tetragonal lithium metaborate (I4̄2d), (001) plane strained biaxially by -0.75% by HSE06@PBE → calculated smallest direct gap 9.248 eV; vs lab value: unstrained LiBO2 (P21/c): optical gap 7.56 eV (vacuum-UV transmission cutoff)
HfPtSi (F-43m), +2.4% biaxial strain in the (001) plane, other dimensions held by AM05+SOC → calculated smallest direct gap 1.937 eV